formula	space group	case	functional	remark	result	lab value
ZrTaSeTe3	P3m1	-0.5% biaxial strain in the (0001) plane	rVV10	-	calculated band gap 0.00 eV	-
CaAl2O4	P21/m	-	SevenNet-0 (machine-learned potential)	-	lowest optical phonon at the zone centre (negative if imaginary) 127.4 cm⁻¹	-
GaAgGeSe₄	I4̄	uniaxial [100] strain of +2.4%	ωB97X	-	calculated band gap 6.47 eV	unstrained GaAgGeSe4 (tetragonal): band gap 2.27 eV
TiS	P63/mmc	-1.6% biaxial strain in the (10-10) plane	DFT-PBEsol	doubtful: the average over energy may be far from the value at the Fermi level itself, and can even change the other way	density of states within about 0.2 eV of the Fermi level 0.563 states/eV per atom	-
L12 Rh₃Nb	-	under biaxial strain of -3% in the (110) plane	DFT-PBEsol	-	volume 13.7 Å³/atom	unstrained Rh3Nb (Pm-3m): volume 14.43 Å³/atom (diffraction)
PdV₂	Fd3̄m	-	DFT-r2SCAN	-	volume 13.6 Å³/atom	-
K3TeO3F3	R3	-	r²SCAN+D4	without LO-TO splitting	top optical phonon 787 cm-1	-
rock salt lead selenide	-	-	DFT (LDA)	doubtful: the gap is so narrow that the bands may be crossed or inverted	calculated band gap 0.05 eV	band gap 0.27 eV (halite)
ordered Cs₀.₂K₀.₄Rb₀.₄F	C2/m	-	DFT-r2SCAN	-	mean electronic relative permittivity 2.066; long-wavelength refractive index (mean over directions) 1.438	-
paramontroseite vanadium dioxide	-	under biaxial strain of -1% in the (001) plane	DFT-PBEsol	-	density of states within about 0.4 eV of the Fermi level 0.495 states/eV per atom; spin polarisation near the Fermi level 83.52 %; largest spin moment on one atom 0.833 μB; energy relative to the unstrained cell 1.360 meV/atom; mean in-plane stress, positive in tension -2.252 GPa	-
BiOsNb	F4̄3m	same cell size and shape as NbOsSb	MS2	-	calculated band gap 0.44 eV	-
TaGe₂ (tantalum digermanide)	Fddd	-	optB88-vdW	-	volume 17.1 Å³/atom	TaGe2 (P6222): volume 15.79 Å³/atom (diffraction)
SnHfGe₂O₈	P2/m	-	PET-OMat-S (machine-learned potential)	-	shear modulus (Hill average) 97.92 GPa; Young's modulus (Hill average) 251.7 GPa; Poisson's ratio (Hill average) 0.285; longitudinal speed of sound in a polycrystal 6.802 km/s; transverse speed of sound in a polycrystal 3.729 km/s; elastic Debye temperature 553.0 K	-
GaSbNP	P3m1	same cell size and shape as GaAlNP	PET-OMAD-S (machine-learned potential)	-	lowest optical phonon at the zone centre (negative if imaginary) 46.04 cm⁻¹	-
SrRh2B2N	I4/mmm	at 2.5 GPa	DFT (LDA)	-	density of states within about 0.2 eV of the Fermi level 0.257 states/eV per atom	-
Zn3Al2S5Se	R3	-1.5% biaxial strain in the (0001) plane, other dimensions held	r²SCAN+D3(BJ)	-	mean electronic relative permittivity 5.142; long-wavelength refractive index (mean over directions) 2.268; birefringence (extraordinary less ordinary index) 0.027	-